Calculated properties

PET-OMat-S (machine-learned potential) predicts that the Zn_Al defect (site 3 of 6) in trigonal Al3N2P (#156) (1 out of 18) has an energy of substitution of 1.4 eV.
GGA-PBEsol predicts that triclinic AlGa2InO6 (#1) has a calculated energy gap of 1.6 eV.
GGA-PBEsol gives the (001) surface plane of orthorhombic Ir2TiWO8 (#71) (9.8 Å thick film) a density of electronic states g(E) within roughly 0.2 eV on either side of the Fermi level of 0.323 states/eV per atom.
r²SCAN+rVV10 gives the (11-20) surface plane of rhombohedral InBP2 (#160) (5.4 Å thick film) an ionization potential (IP) of 4.3 eV.
vdW-DF-cx predicts that the (001) surface plane of rock-salt RbCl (#225) (9.8 Å thick film) has an electron affinity (EA) of 0.5 eV. In the lab, RbCl (Fm-3m) shows an electron affinity of 0.5 eV (film, photoelectric yield with synchrotron radiation).
GGA-PBE gives the (11-20) surface of AlBAsSb (R3m) (7.8 Å film) a surface energy of 0.7 J/m².
r²SCAN predicts that PtPdSi (Amm2) has a density of electronic states g(E) within roughly 0.4 eV on either side of the Fermi level of 0.202 states/eV per atom.
SCAN predicts that orthorhombic SnCaRb2Cl5Br (#38) (remark: doubtful: it includes the strain energy of another functional's geometry) has an enthalpy of formation of -2.0 eV per atom.